Calculated properties

At the DFT-r2SCAN level, MgGa in Cmcm (element: H) shows a mean binding energy of hydrogen atoms occupying interstitial voids of -0.03 eV per atom, a relative volume change on filling with hydrogen of 26.5 %, a moles of H atoms taken up per mole of host formula units of 2 and an energy of the H-filled structure relative to competing phases of 130 meV/atom.

According to a learned potential, quasi-harmonic to first order, on a structure that the potential relaxed and DFT didn't, LuCu₂Ga in No. 225 has an orientationally averaged coefficient of linear thermal expansion α at room temperature from a machine-learned interatomic potential of 16.8 ppm/K, a mean linear thermal expansion coefficient from 300 to 1000 K predicted by a machine-learning potential of 17.1 ppm/K, a Grüneisen parameter γ at room temperature (MLIP) of 2.07, a constant-volume temperature derivative of pressure at room temperature from a machine-learned force field of 5.29 MPa/K, a lattice thermal expansion coefficient (1/a)(da/dT) at room temperature with an ML potential of 16.8 ppm/K and a coefficient of thermal expansion in the b direction at room temperature calculated with a machine learning interatomic potential of 16.8 ppm/K.

According to r2SCAN's bands with HSE06's correction to the gap (without spin-orbit coupling), KNa₂Cu₃P₂ in No. 166 (temperature: 300, doping: 20) has a computed bandgap used in the calculation (negative if the bands overlap) of 1.28 eV.

At the DFT-r2SCAN level, NaLi₂AgSe₂ in No. 72 shows an electron band mass of 0.42 mₑ.

According to DFT-r2SCAN, Al₄Sb₂O₉ in No. 55 has a ρ_calc of 4.68 g/cm^3, an E_hull (compound itself excluded from the hull) of 0 meV/atom and a cohesive energy per atom of 5.68 eV per atom.

According to DFT-r2SCAN, Li5NpO6 in C2/m has an average volume per atom of 9.5 A^3/atom.

At the DFT-r2SCAN level, trigonal Y₂O₂S shows a static k value of 13.2. Measurements on Y2O2S (P-3m1) find a static permittivity of 18 (approximate value).

According to PET-MAD, in a cluster expansion on structures that the potential relaxed and DFT didn't, Ta₂W₅Ru in No. 123 (pair: Ta W) has an order–disorder transition temperature from an MLIP-based cluster expansion of 2388 K, an antisite concentration at 1000 K from a cluster expansion fitted to a machine-learned potential of 6.7 % and an ordering energy ΔE_ord (CE trained on ML potential energies) of 111 meV/atom.

At the DFT-r2SCAN level, YAuSi in No. 186 shows an average volume per atom of 20.6 A^3/atom. In the lab, it shows a volume of 20.03 Å³/atom (diffraction).

According to DFT-r2SCAN, NaDyTi₂O₆ in No. 26 has a ρ_calc of 5.68 g/cm^3 and an E_hull (compound itself excluded from the hull) of -27 meV/atom.

According to DFT-PBE, PbLaTe in No. 129 has a magnetic moment per atom of 0.00 μB per atom.

According to the Wannier-Mott model (on r2SCAN's masses and permittivity), red HgI₂ has a Wannier exciton Bohr radius a_X of 21.6 Å and a Wannier-Mott exciton binding energy of 0.058 eV.

At the DFT (LDA) level, BaCu₂As₂ in No. 139 shows a formation energy from the elements of -0.56 eV per atom.

According to DFT-PBEsol, 1T-Nb₂CS₂ has a logarithmically averaged phonon energy ħω_log of 23.9 meV, a defect-free London length λ_L of 64 nm, a clean-limit coherence length of 478 nm, a spread of SC gap Δ(k) over the FS of 45 % and a twice the first moment of the Eliashberg function α²F(ω) of 512 meV².

At the DFT-HSE06 level, MgBr₂ in No. 227 shows a computed band gap of 5.63 eV. In experiments on MgBr2 (P-3m1), the band gap is 8.2 eV.

At the DFT-HSE06 level, Cs₂SrCl₄ in No. 139 shows a computed band gap of 6.12 eV.

According to r2SCAN+rVV10, In₂TeSe₂ in No. 9 has a formation energy from the elements of -0.57 eV per atom.

At the DFT-r2SCAN level, LaCI in No. 12 shows a formation energy from the elements of -1.10 eV per atom.

According to DFT-PBEsol, Sc₃Ir₃SiP₂ in No. 189 has an intrinsic resistivity at 300 K of 38.3 μΩ·cm.

At the DFT-r2SCAN level, WI₂F₆ in No. 65 shows a photon-energy span of the optically clear window above the lowest-lying plasmon mode of 2.15 eV, a hyperbolic bandwidth of 3.36 eV, a CIELAB chroma of 2, a L* value of 65, an a* (+ red, − green) of 1 and a b* of 1.

According to DFT-r2SCAN, TlPSe₂S in No. 71 has an electronic dielectric constant of 6.31, a frequency of the softest optical mode at the Brillouin-zone center of 15 cm⁻¹, a wavenumber of the highest vibrational mode at the Brillouin zone center with TO–LO splitting of 518 cm⁻¹ and a frequency ω for in-phase motion of thallium and its periodic copies of 30 cm⁻¹.

At the r2SCAN+rVV10 level, NaPdH₄ in No. 65 shows an average volume per atom of 9.9 A^3/atom.

According to a learned potential, on a structure that the potential relaxed and DFT didn't, Ca₂MgGe₂ in No. 127 has a V_MLIP (MLIP-relaxed geometry, not DFT-relaxed) of 23.97 A^3/atom, a ΔE_f with both energy and relaxation from an ML potential instead of DFT of -0.552 eV per atom and a MLIP energy above competing phases (MLIP-relaxed structure, no DFT relaxation) of 88 meV/atom.

At the DFT-HSE06 level, Na₃AgBr₄ in No. 221 shows a computed direct band gap of 4.03 eV.

According to r2SCAN+rVV10, Rb2At6IBr in P1 has a static k value of 15.1.

At the DFT-r2SCAN level, Rh4Si3P in R3 shows a computed band gap of 0.00 eV.

According to DFT-r2SCAN, CdHSCl in No. 31 has a magnetic moment per atom of 0.00 μB per atom.

At the DFT-r2SCAN level, Au₂S in No. 224 shows an average volume per atom of 24.5 A^3/atom. Experiment gives it a volume of 21.09 Å³/atom (diffraction).

According to r2SCAN+D4, LiWSbO₆ in No. 60 has an average volume per atom of 11.0 A^3/atom.

At the DFT-r2SCAN level, RuIrO₄ in No. 65 shows a computed band gap of 0.00 eV.

At the DFT-r2SCAN level, La₂Pt₃Ge₅ in No. 72 shows a computed band gap of 0.00 eV.

According to DFT-r2SCAN, CaCdPb in No. 189 has a ρ_calc of 7.18 g/cm^3, an E_hull (compound itself excluded from the hull) of 8 meV/atom, a cohesive energy per atom of 2.50 eV per atom and a DOS at the Fermi level of 0.18 per eV per atom.